DFT results

When tetragonal CuLaOSe (No. 129) is calculated with HSE06, the calculated direct gap Eg^dir is 2.72 eV and the calculated fundamental gap including spin–orbit effects is 2.63 eV. Measurements on it find a band gap of 2.8 eV (powder, diffuse reflectance absorption edge).
When monoclinic SnSO4F2 (No. 14) is calculated with r2SCAN, the calculated direct gap Eg^dir is 3.50 eV.
We ran HSE06 on monoclinic ThBi2O4S (No. 10) and found that its calculated direct gap Eg^dir is 2.16 eV.
When rhombohedral Mo3Li2Te4 (No. 146) is calculated with HSE06, the calculated direct gap Eg^dir is 1.61 eV and the calculated fundamental gap including spin–orbit effects is 1.51 eV.
When trigonal AlSiCN (No. 156) is calculated with HSE06, the calculated direct gap Eg^dir is 4.21 eV.
We ran HSE06 on monoclinic YNa2IO6 (No. 14) and found that its calculated direct gap Eg^dir is 4.77 eV and its calculated fundamental gap including spin–orbit effects is 4.78 eV.
We ran HSE06 on rhombohedral Al7Zn2Na2P9 (No. 160) and found that its calculated direct gap Eg^dir is 2.56 eV.
When rhombohedral HgMg6H12 (No. 148) is calculated with r2SCAN, the calculated direct gap Eg^dir is 3.27 eV.
We ran HSE06 on tetragonal In2LiAsSe2 (No. 119) and found that its calculated direct gap Eg^dir is 1.46 eV.
When monoclinic CuLaTeSe (No. 14) is calculated with HSE06, the calculated direct gap Eg^dir is 1.02 eV and the calculated fundamental gap including spin–orbit effects is 0.81 eV.
We ran HSE06 on orthorhombic GaCaI3 (No. 62) and found that its calculated direct gap Eg^dir is 3.72 eV.
When tetragonal V2O5 (No. 115) is calculated with r²SCAN+U, the calculated direct gap Eg^dir is 1.38 eV. When V2O5 (Pmmn) is measured, the smallest direct gap is 2.3 eV (powder, diffuse reflectance).
We ran HSE06 on triclinic NbSeS2 (No. 2) and found that its calculated direct gap Eg^dir is 0.85 eV and its calculated fundamental gap including spin–orbit effects is 0.58 eV.
When BeWO4 (F-43m) is calculated with HSE06, the calculated direct gap Eg^dir is 6.62 eV and the calculated fundamental gap including spin–orbit effects is 6.27 eV.
We ran r2SCAN on CsTi3O6 (Cmcm) and found that its calculated direct gap Eg^dir is 0.19 eV.
We ran HSE06 on cubic V3Ta5Cs8N16 (No. 215) and found that its calculated direct gap Eg^dir is 2.21 eV and its calculated fundamental gap including spin–orbit effects is 2.15 eV.